First-principles data

ZrSiGe2 in #115 was studied in DFT-PBEsol, where its lowest optical-branch frequency at the BZ center (negative for an imaginary mode) equals -39.13 cm⁻¹.
Within PBE+U, NaCdFeF6 in #150 is found to have a magnetization M of 0.6 μB/atom.
Within DFT-PBEsol, NiAlF5 in #71 is found to have a highest spin moment of any atom of 1.651 μ_B.
Within PET-MAD-S 1.6+D3(BJ) (machine-learned potential), Ga4PBi2Sb in I-42m (at 2 GPa) is found to have a V/N of 26 Å^3/atom.
Measurements on MnCO3 (R-3c) find an ordered moment of 5 μB (calcite, for Mn). Within DFT-PBEsol, rhodochrosite (MnCO3) in R-3c is found to have a highest spin moment of any atom of 4.351 μ_B.
When TiSi (orthorhombic, Pnma) is measured, the density is 4.34 g/cm³ (printed as specific gravity). titanium monosilicide in #225 was studied in DFT-PBEsol, where its ρ equals 3.944 g/cm³, its average nearest-neighbor distance equals 2.519 Å, its a equals 5.039 Å and its Si-site bond length averaged over the 6 nearest neighbours equals 2.519 Å.
CuPt-ordered Ga2PAs was studied in GFN1-xTB (tight binding), where its V/N equals 23 Å^3/atom.
Within MACE-MPA-0 (machine-learned potential), TiSiC2 in #156 (ε_[0001] = -2%, uniaxial) is found to have a V/N of 12 Å^3/atom.
Within DFT-PBEsol, Ga2AlP3 in I-4m2 (on the lattice of Ga2AlAs3) is found to have a Θ_D (elastic) of 436.0 K.
Within DFT-PBEsol, CsNaSnF6 in #156 is found to have a m_e* of 0.64 m0.
Na6LiAgS4 in #12 (ε_biax = -1% in the (010) plane) was studied in DFT-PBEsol, where its energy relative to the unstrained structure equals 0.833 meV per atom and its average in-plane stress (tensile positive) equals -0.539 GPa.
Sc2AlN3 in #164 (ordered P-3m1 structure with 17% unlike-atom pairs) was studied in DFT-r2SCAN, where its E_form equals -1.9 eV per atom.
B19 TiPd in #51 (ε_[010] = +1.5%, uniaxial) was studied in DFT-r2SCAN, where its density of states within about 0.2 eV of the Fermi energy equals 1.086 states/eV per atom, its Fermi velocity averaged over the Fermi surface equals 3.010 10⁵ m/s, its energy relative to the unstrained structure equals 2.384 meV per atom and its uniaxial tensile stress (negative in compression) equals 3.159 GPa.
ReMoO6 in #123 was studied in DFT (LDA), where its V/N equals 13 Å^3/atom.
Within PBE0@PBE, Ga5AlN6 in #156 is found to have a calculated min. direct gap of 4.143 eV.
Within DFT-PBE, Hg2AsCl in #160 is found to have a V/N of 32 Å^3/atom.
Experiment gives CaTiO3 (perovskite, orthorhombic, Pnma) a formation enthalpy of -1661 kJ/mol (298 K). Within WC, cubic perovskite calcium titanium oxide (remark: doubtful: it includes the strain energy of another functional's geometry) is found to have an E_form of -3.2 eV per atom.
ScGe2TaO6 in Pmm2 was studied in r2SCAN+rVV10, where its reciprocal of the direction-averaged inverse hole effective mass equals 0.643 m0.
Within GFN1-xTB (tight binding), Ga2AlP2As in #44 is found to have a bulk elastic modulus of 65 GPa.
Within PW91, Y2CuO4 in #139 (under an applied pressure of 4 GPa) is found to have a calculated electronic band gap of 0.0 eV.
Within DFT (LDA), Mg3ZnO4 in #187 is found to have a V/N of 11 Å^3/atom.
Within DFT-PBEsol, SnSiGeO6 in P1 (+0.8% biaxial strain in the (010) plane) is found to have an energy relative to the unstrained structure of 0.145 meV per atom and an average in-plane stress (tensile positive) of 0.424 GPa.
K3TaBi2O9 in #123 was studied in DFT-r2SCAN, where its V/N equals 14 Å^3/atom.
K3BiCl6 in Fm-3m was studied in DFT (LDA), where its calculated electronic band gap equals 3.8 eV.
MnFePtNi in #99 was studied in DFT-PBEsol, where its magnetization M equals 1.8 μB/atom.
GdBi2O4I in #123 (under an applied pressure of 6 GPa) was studied in DFT-PBEsol, where its highest spin moment of any atom equals 6.773 μ_B.
Within PBEsol0, ZnTiCl6 in R-3 is found to have a calculated electronic band gap of 3.6 eV.
In5Sn in R32 (+2% biaxial strain in the (0001) plane) was studied in DFT-PBEsol (remark: doubtful: the k-mesh, or the interpolation on it, may be too coarse), where its density of states within about 0.2 eV of the Fermi energy equals 0.493 states/eV per atom.
Ca3Mn2O7 in #63 (ε_biax = -1.2% in the (001) plane) was studied in DFT (LDA), where its highest spin moment of any atom equals 2.764 μ_B.
In experiments on KO4I (I41/a), the volume is 17.49 Å³/atom (diffraction). Within PBEsol+D3, KO4I in I41/a is found to have a V/N of 17 Å^3/atom.
Zr2N2S in P-3m1 (+2.4% biaxial strain in the (11-20) plane) was studied in DFT-r2SCAN, where its reciprocal of the direction-averaged inverse hole effective mass equals 0.457 m0, its energy relative to the unstrained structure equals 13.83 meV per atom and its average in-plane stress (tensile positive) equals 6.407 GPa.
Within DFT-PBEsol, Hg2Cd5S6Te in #160 (keeping the Hg2Zn5S6Te lattice) is found to have an average nearest-neighbor distance of 2.410 Å and a Cd-site bond length averaged over the 4 nearest neighbours of 2.442 Å.